{"compound": "CaCdPH", "space_group": "P6_3mc", "system": "biaxially strained by +2% in the (0001) plane", "method": "DFT-r2SCAN", "remark": "doubtful: two programs disagree under PBEsol", "harmonic mean of the directional hole effective masses [m_e]": 0.871}
{"compound": "Ti4Mn3Ru", "space_group": "Pmmm", "system": "-2.4% biaxial strain in (001), no Poisson relaxation", "method": "PET-OMat-S (machine-learned potential)", "E_strained − E_unstrained [meV/atom]": 20.11, "mean biaxial stress (tension positive) [GPa]": -10.44}
{"compound": "Ru7Pt", "space_group": "P-6m2", "method": "WC", "near-Fermi-level density of states (DOS, window half-width ≈ 0.2 eV) [states/eV per atom]": 0.852}
{"compound": "CuAlSe2", "space_group": "P6_3/mmc", "method": "MN15-L", "median photon energy hν for optical transitions [eV]": 5.923}
{"compound": "Fe3Au5", "space_group": "P2/m", "system": "at the lattice parameters of Fe3Ir5", "method": "DFT-r2SCAN", "remark": "doubtful: the cell isn't fully relaxed", "near-Fermi-level density of states (DOS, window half-width ≈ 0.4 eV) [states/eV per atom]": 0.714, "highest spin magnetic moment among all atomic sites [μ_B]": 3.019}
{"compound": "TeO2", "space_group": "Ima2", "observed": "TeO2 (P41212): volume = 14.66 Å³/atom (diffraction)", "method": "rev-vdW-DF2", "V/N [A^3/atom]": 16.2}
{"compound": "Ge3STe2", "space_group": "Cm", "method": "PET-OMat-S (machine-learned potential)", "E_form [eV atom⁻¹]": -0.12}
{"compound": "Bi2VAsO8", "space_group": "I-4", "method": "CHGNet 0.3.0 (machine-learned potential)", "lowest optical-branch frequency at the BZ center (negative for an imaginary mode) [1/cm]": -50.87}
{"compound": "NaLaZr2O6", "space_group": "Pmn21", "method": "DFT-HSE06", "E_form [eV atom⁻¹]": -3.38}
{"compound": "LaFePdSb2", "space_group": "P4/nmm", "method": "DFT-PBEsol", "near-Fermi-level density of states (DOS, window half-width ≈ 0.2 eV) [states/eV per atom]": 0.799}
{"compound": "WTa3Se8", "space_group": "P-6m2", "method": "DFT (LDA)", "near-Fermi-level density of states (DOS, window half-width ≈ 0.4 eV) [states/eV per atom]": 0.527}
{"compound": "CI3F3Ge", "space_group": "C2/m", "method": "rVV10", "average distance from the Ge site to its first coordination shell [angstrom]": 2.066}